| Formula | Space group | Case | Method | Remark | Result | observed |
|---|---|---|---|---|---|---|
| Ga1 Sc2 Se6 Y3 | #8 | - | PBEsol | - | DOS within ~0.4 eV of EF 0.466 states/eV per atom; shear modulus (VRH average) 42.00 GPa; Young's modulus (Voigt–Reuss–Hill average) 105.3 GPa; highest Γ-point phonon frequency of the simulation cell 236.3 cm^-1; energy of mixing ΔE_mix (reference states: YScSe2 and YGaSe2, both in space group R3m) 9.459 meV per atom; ν_VRH 0.254 | - |
| wurtzstannite CZGS | - | Si_S defect (site 1 of 3), 1 of 16 replaced | MACE-MPA-0 (machine-learned potential) | - | substitution energy 1.81 eV | - |
| Fe1 Ir3 Ru1 | - | (001)-oriented film, slab thickness of about 10 Å, indexed in the ordered cell, Ir atoms nearest the surface replaced with Pt | BEEF-vdW | - | work function 5.40 eV | - |
| Ag6 Mn1 Pt2 | #71 | - | r2SCAN | - | magnetic moment per atom 0.51 μB per atom | - |
| Sn3 Yb1 | - | (111)-oriented film, about 11 Å thick, with lead in place of the outermost tin | MVS | - | work function 3.64 eV | - |
| Fe1 Ni3 | #194 | Ru_Fe defect, 1 of 6 replaced | SevenNet-l3i5 (machine-learned potential) | - | substitution energy 0.77 eV | - |
| Cl2 Fr4 O1 | #139 | N_O defect, 1 of 5 replaced | r2SCAN | - | cell length a 5.855 Å; c-axis length 18.00 Å; doped-site bond distance d_avg, averaged over the 6 nearest neighbours 3.000 Å; relative variation of the volume per atom 0.230 % | - |
| Au1 Bi8 Ni3 (0001) surface | #148 | 11.2 Å slab | r2SCAN | doubtful: the cells may differ in a second way, such as a distortion that only some of them made, so their differences needn't come from the stated change | work function 4.14 eV | - |
| Cl4 O1 Os1 Tl1 | - | P_O defect in a sheet, 1 of 4 replaced | MVS | - | work function 6.78 eV | - |
| TiCr2Te6 | C2/m | - | rVV10 | - | magnetic moment per atom 0.56 μB per atom | - |
| Al3 Au4 Sr2 Zn1 | #21 | Pt_Au defect (site 1 of 3), 1 of 12 replaced | SevenNet-l3i5 (machine-learned potential) | - | substitution energy -0.78 eV | - |
| Ba3V2O8 | R-3m | - | revTPSS | - | calculated energy gap 3.99 eV | band gap = 3.8 eV (powder, diffuse reflectance) |
| Ag1 Co3 | #59 | - | r2SCAN | - | DOS within ~0.4 eV of EF 0.728 states/eV per atom; spin polarisation of the electronic states near the Fermi level -62.69 %; shear modulus (VRH average) 47.97 GPa; Young's modulus (Voigt–Reuss–Hill average) 128.4 GPa; maximum site-projected spin moment 2.013 Bohr magnetons; ν_VRH 0.338 | - |
| H2 K1 Mn1 O5 P1 (100) surface | #31 | 11.3 Å slab | rSCAN | not the ground state | maximum site-projected spin moment 4.561 Bohr magnetons | - |
| Al1 Ta1 Ti1 W1 | - | (110)-oriented film, about 12 Å thick, with silver in place of the outermost aluminum | PBEsol | - | DOS within ~0.2 eV of EF 0.727 states/eV per atom | - |
| La3 Li1 O12 Ti4 | #8 | neutral V_La defect (11-fold site), relative to the pure elements, supercell of 40 atoms | HSE06 | doubtful: it includes the strain energy of another functional's geometry | ΔEf 3.06 eV | - |
| ordered InAs0.6Sb0.4 | #12 | neutral H_i defect, supercell size: 30 atoms | LDA | - | DOS within ~0.4 eV of EF 0.500 states/eV per atom | - |
| tetragonal SrCuO2 | - | Re_Sr defect, 1 of 8 replaced | r2SCAN+D3(BJ) | doubtful | net spin magnetic moment per cell 2.938 Bohr magnetons | - |
| BaGeAsP | I212121 | - | PBEsol | - | average volume per atom 26.5 Å3/atom | - |
| Au1 Ga1 Mg2 Sr1 (100) surface | #107 | 6.6 Å slab | TM | - | work function 3.30 eV | - |
| Rh2AgSi | P4/mmm | Ge substituting for Si, 1 in 8 | SOGGA11 | - | DOS within ~0.4 eV of EF 0.490 states/eV per atom | - |
| Mo1 Ni2 Ru2 | #107 | - | HSE06 | - | calculated energy gap 0.00 eV | - |
| Cd2Zn3S2Te3 | Cm | In substituting for Cd (next to 4 Te), 1 in 6 | PBEsol | doubtful | substitution energy 0.77 eV | - |
| 2H-NbSe2 | P63/mmc | - | r2SCAN+D3(BJ) | - | DOS within ~0.4 eV of EF 0.709 states/eV per atom | - |
| Ge1 Mo1 O8 Y2 | #82 | - | r2SCAN+D3(BJ) | - | calculated maximum gap around the Fermi energy 2.817 eV; calculated energy separation between the highest filled and lowest empty states 2.817 eV | - |
| Mo2 Ta1 W1 | - | (010)-oriented film, slab thickness of about 9 Å, indexed in the ordered cell, Mo atoms nearest the surface replaced with Ti | PBEsol | - | mean NN distance 2.682 Å; out-of-plane distance between the outermost atoms 6.731 Å; separation between a replacement atom and the closest atom in the rest of the thin film 2.660 Å | - |
| MgRu2Sn2 | P4/mbm | neutral Mg-on-Ru antisite, 30-atom cell | PBEsol | - | DOS within ~0.4 eV of EF 0.412 states/eV per atom | - |
| Ga2Al3As2Sb3 | R3m | Sn substituting for Al (next to 3 As and 1 Sb), 1 in 12 | r2SCAN | - | calculated energy separation between the highest filled and lowest empty states 0.000 eV | - |
| Hf1 Sr2 Te4 (010) surface | #55 | 13.1 Å slab | HSE06 | - | calculated energy gap 1.44 eV | - |
| In4Al2P3As3 | P3m1 | - | HSEsol | - | calculated maximum gap around the Fermi energy 1.310 eV; calculated energy separation between the highest filled and lowest empty states 1.310 eV | - |
| Ca2BiSbSe4F2 | Imma | - | mBEEF | doubtful: it includes the strain energy of another functional's geometry | enthalpy of formation -1.79 eV per atom | - |
| Mg2V2O7 (magnesium pyrovanadate) | #12 | (110) facet, 5.0 Å slab | HSE06 | - | calculated energy gap 4.55 eV | - |